Computed values

HfTiSi in P-62m, hexagonal by r²SCAN → resistivity from phonons at 300 K (in the basal plane) 58.09 μΩ cm, resistivity from phonons at 300 K (along c) 13.52 μΩ cm, electron-phonon coupling constant λ 0.184, electrons' mean free path at 300 K 8.657 nm
V2PtGa in P4/mmm, tetragonal by r²SCAN → resistivity from phonons at 300 K (in the basal plane) 23.20 μΩ cm, resistivity from phonons at 300 K (along c) 49.50 μΩ cm, electron-phonon coupling constant λ 0.760, electrons' mean free path at 300 K 3.155 nm
SrIrGe3 in I4mm, tetragonal, in the SrNiGe3 lattice by GGA-PBEsol → resistivity from phonons at 300 K (in the basal plane) 24.85 μΩ cm, resistivity from phonons at 300 K (along c) 16.95 μΩ cm, electron-phonon coupling constant λ 0.350, electrons' mean free path at 300 K 9.771 nm
Zn2Sc2Zr in I4/mmm by r²SCAN → resistivity from phonons at 300 K (in the basal plane) 39.98 μΩ cm, resistivity from phonons at 300 K (along c) 78.07 μΩ cm, electrons' mean free path at 300 K 4.106 nm
Sc3GaN in P63/mmc, hexagonal by GGA-PBEsol (remark: doubtful) → resistivity from phonons at 300 K (in the basal plane) 89.12 μΩ cm, resistivity from phonons at 300 K (along c) 62.28 μΩ cm, electron-phonon coupling constant λ 0.274, electrons' mean free path at 300 K 3.407 nm
Pd5In in R32, rhombohedral, in the Ag5In lattice by GGA-PBEsol → resistivity from phonons at 300 K (in the basal plane) 12.31 μΩ cm, resistivity from phonons at 300 K (along c) 24.22 μΩ cm, electron-phonon coupling constant λ 0.207, electrons' mean free path at 300 K 9.620 nm
Nb2WMo2 in I4/mmm, tetragonal by r²SCAN → resistivity from phonons at 300 K (in the basal plane) 4.934 μΩ cm, resistivity from phonons at 300 K (along c) 6.562 μΩ cm, electron-phonon coupling constant λ 0.286, electrons' mean free path at 300 K 15.60 nm
WRuAl in I4mm, tetragonal by r²SCAN → resistivity from phonons at 300 K (in the basal plane) 14.41 μΩ cm, resistivity from phonons at 300 K (along c) 16.68 μΩ cm, electron-phonon coupling constant λ 0.385, electrons' mean free path at 300 K 10.74 nm
BaMg4Ge2Si in P4/mmm, tetragonal by GGA-PBEsol (remark: doubtful) → resistivity from phonons at 300 K (in the basal plane) 62.69 μΩ cm, resistivity from phonons at 300 K (along c) 83.10 μΩ cm, electron-phonon coupling constant λ 0.294, electrons' mean free path at 300 K 12.00 nm
MgAg6Al in P4/mmm by r²SCAN → resistivity from phonons at 300 K (in the basal plane) 6.306 μΩ cm, resistivity from phonons at 300 K (along c) 5.098 μΩ cm, electron-phonon coupling constant λ 0.291, electrons' mean free path at 300 K 18.44 nm
RuAl4 in P-6m2 by r²SCAN → resistivity from phonons at 300 K (in the basal plane) 6.938 μΩ cm, resistivity from phonons at 300 K (along c) 7.880 μΩ cm, electron-phonon coupling constant λ 0.391, electrons' mean free path at 300 K 14.45 nm
NbMo2AlC2 in P63/mmc, hexagonal by r²SCAN → resistivity from phonons at 300 K (in the basal plane) 36.34 μΩ cm, resistivity from phonons at 300 K (along c) 94.37 μΩ cm, electron-phonon coupling constant λ 0.715, electrons' mean free path at 300 K 2.822 nm
WPtNi in I4mm, tetragonal by r²SCAN → resistivity from phonons at 300 K (in the basal plane) 14.44 μΩ cm, resistivity from phonons at 300 K (along c) 22.78 μΩ cm, electron-phonon coupling constant λ 0.449, electrons' mean free path at 300 K 5.045 nm
LaPtP in P63/mmc, hexagonal by r²SCAN → resistivity from phonons at 300 K (in the basal plane) 32.25 μΩ cm, resistivity from phonons at 300 K (along c) 93.04 μΩ cm, electron-phonon coupling constant λ 0.247, electrons' mean free path at 300 K 8.040 nm
TaV3Si2C2 in P3m1, trigonal by r²SCAN → resistivity from phonons at 300 K (in the basal plane) 26.35 μΩ cm, resistivity from phonons at 300 K (along c) 34.19 μΩ cm, electron-phonon coupling constant λ 0.329, electrons' mean free path at 300 K 7.577 nm
TaTiN2 in P-62m, hexagonal by r²SCAN → resistivity from phonons at 300 K (in the basal plane) 27.50 μΩ cm, resistivity from phonons at 300 K (along c) 71.60 μΩ cm, electron-phonon coupling constant λ 0.579, electrons' mean free path at 300 K 3.254 nm
Ca2Mg3Cu in R-3m, rhombohedral by r²SCAN → resistivity from phonons at 300 K (in the basal plane) 11.46 μΩ cm, resistivity from phonons at 300 K (along c) 12.06 μΩ cm, electron-phonon coupling constant λ 0.282, electrons' mean free path at 300 K 11.99 nm
TaAl in P63/mmc by r²SCAN → resistivity from phonons at 300 K (in the basal plane) 11.10 μΩ cm, resistivity from phonons at 300 K (along c) 29.18 μΩ cm, electron-phonon coupling constant λ 0.414, electrons' mean free path at 300 K 10.07 nm; vs experiment: TaAl (phase not stated): resistivity 27 μΩ cm
Sr2IrZn in R3m, rhombohedral by r²SCAN → resistivity from phonons at 300 K (in the basal plane) 21.22 μΩ cm, resistivity from phonons at 300 K (along c) 24.18 μΩ cm, electron-phonon coupling constant λ 0.350, electrons' mean free path at 300 K 9.386 nm
delafossite PdCoO2 in R-3m, at 2.5 GPa by GGA-PBEsol → resistivity from phonons at 300 K (in the basal plane) 2.742 μΩ cm, resistivity from phonons at 300 K (along c) 483.5 μΩ cm, electron-phonon coupling constant λ 0.051, electrons' mean free path at 300 K 51.88 nm; vs experiment: PdCoO2 (R-3m) at ambient pressure: resistivity 1070 μΩ cm (single crystal, along c, 300 K); PdCoO2 (R-3m) at ambient pressure: resistivity 3.05 μΩ cm (in the basal plane, 295 K, ion-beam-patterned bars)
SrRu2GeAs in I4mm, tetragonal by r²SCAN → resistivity from phonons at 300 K (in the basal plane) 29.70 μΩ cm, resistivity from phonons at 300 K (along c) 18.73 μΩ cm, electron-phonon coupling constant λ 0.304, electrons' mean free path at 300 K 7.352 nm
Y4Sn2N in I4/mmm, on the lattice of Y4Ge2N by r²SCAN → resistivity from phonons at 300 K (in the basal plane) 87.22 μΩ cm, resistivity from phonons at 300 K (along c) 73.92 μΩ cm, electron-phonon coupling constant λ 0.485, electrons' mean free path at 300 K 3.183 nm
HfGeS in P4/nmm by GGA-PBEsol → resistivity from phonons at 300 K (in the basal plane) 12.59 μΩ cm, resistivity from phonons at 300 K (along c) 103.0 μΩ cm, electron-phonon coupling constant λ 0.185, electrons' mean free path at 300 K 15.33 nm
Hf4GeC2P in P-6m2 by r²SCAN → resistivity from phonons at 300 K (in the basal plane) 21.73 μΩ cm, resistivity from phonons at 300 K (along c) 90.08 μΩ cm, electron-phonon coupling constant λ 0.318, electrons' mean free path at 300 K 7.539 nm